| crystal | symmetry | case | method | remark | result | measured |
|---|---|---|---|---|---|---|
| silver gallium disulfide | R3m, rhombohedral | on the lattice of AgAlS2 | HSEsol | - | computed direct gap Eg,dir 1.714 eV; harmonic average of the effective mass of holes over crystal directions 0.545 mₑ; median ħω of optical transitions 5.929 eV | unstrained AgGaS2 (I-42d): band gap = 2.73 eV |
| GaFeCr₂ | F4̄3m, cubic | - | mBEEF | doubtful | net spin moment 0.24 μ_B/atom | - |
| LaAuAl | C2/m | - | HSEsol | - | atomic volume 24.6 A^3/atom | - |
| Ga₂Os | Fddd, orthorhombic | - | HSE06 | - | computed direct gap Eg,dir 1.601 eV | - |
| Co₄SrP₃ | P4/mmm, tetragonal | on the lattice of SrRh4P3 | r2SCAN | - | mean nearest-neighbour distance 2.403 Å; Co-site bond length averaged over the 4 nearest neighbours 2.296 Å | - |
| Pd₆MnCr | P4/mmm, tetragonal | - | PET-OMat-S (machine-learned potential) | - | E_form -0.17 eV/atom | - |
| Mo₃Cr₃Ge₂ | R32, rhombohedral | - | PBEsol | - | unit-cell parameter a 6.706 Å; lattice constant c 8.185 Å; ρ 9.207 g cm⁻³; mean nearest-neighbour distance 2.425 Å | - |
| Sn₃RuSr | I4mm, tetragonal | - | SCAN+rVV10 | - | DOS near EF (about ±0.2 eV) 0.698 states/eV per atom | - |
| AlIn₂Sb₃ | C2/m, monoclinic | - | PBEsol | - | unit-cell parameter a 6.693 Å; unit-cell parameter b 5.282 Å; lattice constant c 8.829 Å; ρ 6.806 g cm⁻³; mean nearest-neighbour distance 2.903 Å; lattice parameter β (conventional cell) 103.5 degrees | - |
| ordered Hf₀.₅Zr₀.₅Ti₂MoC₃ | Pm, monoclinic | - | r2SCAN | - | E_form -0.67 eV/atom | - |
| NiTaP | Pnma, orthorhombic | - | PBEsol | - | atomic volume 12.6 A^3/atom | - |
| PbSrBa₂S₄ | P2/m, monoclinic | - | r2SCAN | doubtful | electron effective mass m* 0.49 mₑ | - |
| LiHF2 | R-3m | - | LDA | - | bulk modulus K 62 GPa | - |
| ordered Ag₂FeSnSe₃.₅S₀.₅ | Pm, monoclinic | - | HSE06 | - | net spin moment 0.00 μ_B/atom | - |
| InBSbAs | Pmm2, orthorhombic | - | PET-OMat-S (machine-learned potential) | - | ΘD (elastic) 217.7 K | - |
| ordered Cd₀.₂₅Zn₀.₇₅O | R3̄m, rhombohedral | -1% biaxial strain in the (0001) plane | PBEsol | - | threshold energy for strong absorption (10 per micrometer) 2.537 eV; optical reflectance for 589 nm light 21.16 %; real refractive index (589 nm) 2.663; imaginary part of the refractive index at 589 nm 0.305; real refractive index (193 nm) 2.207; imaginary part of the refractive index at 193 nm 0.831 | - |
| Ta3NbMo2 | P4/mmm | - | r2SCAN | - | DOS near EF (about ±0.4 eV) 0.944 states/eV per atom | - |
| O | I4/mmm | at 4 GPa, started as I4/mmm | r²SCAN+D3(BJ) | - | atomic volume 9.4 A^3/atom | - |
| BiAgSr₂ | P4/mmm, tetragonal | started as P4/mmm (form 1) | PET-OMAD-S (machine-learned potential) | - | bulk modulus K 31 GPa | - |
| ordered Hf₀.₂₅Zr₀.₇₅S₀.₇₅Se₁.₂₅ | Cm, monoclinic | at 2 GPa | PET-OMat-S+D3(BJ) (machine-learned potential) | - | atomic volume 22.4 A^3/atom | - |
| TaSnTiS₆ | P3m1, trigonal | +0.5% uniaxial strain along [11-20] | rVV10 | - | DOS near EF (about ±0.2 eV) 0.343 states/eV per atom; strain energy Es 0.212 meV per atom; tension-positive uniaxial stress 0.617 GPa | - |
| C₂H₆Zn | P2₁/c, monoclinic | at 0.5 GPa | r²SCAN+D3(BJ) | - | longest Zn bond length in the first coordination shell 1.930 Å; ΔV/V -4.794 % | - |
| L21 Co₂MnSi | - | +2% biaxial strain in the (111) plane, other dimensions held | MS-PBEl | - | DOS near EF (about ±0.2 eV) 0.321 states/eV per atom; Fermi velocity averaged over the Fermi surface 4.902 10⁵ m/s; spin polarisation near the Fermi level 99.91 %; maximum spin magnetic moment on a single atom 3.095 Bohr magnetons | unstrained Co2MnSi (L21, Fm-3m): ordered moment = 3.6 μB (for Mn) |
| silver thioaluminate | Pna2₁, orthorhombic | -1.5% uniaxial strain along [001] | HSE06 | doubtful | harmonic average of the effective mass of holes over crystal directions 1.361 mₑ | - |
| Mo₅Nb₂ | C2/m, monoclinic | -1.5% biaxial strain in the (001) plane | r2SCAN | - | unit-cell parameter a 9.954 Å; unit-cell parameter b 3.142 Å; lattice constant c 7.215 Å; ρ 9.899 g cm⁻³; mean nearest-neighbour distance 2.713 Å; smallest first-neighbour distance of molybdenum 2.682 Å | - |
| ordered MnCo₂Si₀.₅Ge₀.₅ | P4/mmm, tetragonal | - | PBEsol+DMFT | - | maximum long-time d-shell magnetic moment in the paramagnetic phase 3.400 Bohr magnetons; largest instantaneous d-shell magnetic moment 3.578 Bohr magnetons | - |
| AuTa | P4/mmm, tetragonal | - | PET-OMat-S (machine-learned potential) | - | E_form -0.05 eV/atom | - |
| Fe₁₁Si | Cmmm, orthorhombic | no spin | PBEsol+SOC | - | DOS near EF (about ±0.4 eV) 1.584 states/eV per atom; total energy with respect to the ferromagnetically initialised solution 79.76 meV per Fe atom | - |
| VNbK₂S₄ | P6̄m2, hexagonal | - | TASK | doubtful | electron effective mass m* 0.81 mₑ | - |
| CoRh3As4S4 | R3 | - | r2SCAN | - | E_form -0.67 eV/atom | - |
| CrV₄S₄ | I4/m, tetragonal | - | PBEsol | - | atomic volume 13.4 A^3/atom | - |
| Ga2YB2N5 | R3m | - | HSE06 | - | computed VBM–CBM gap 2.54 eV | - |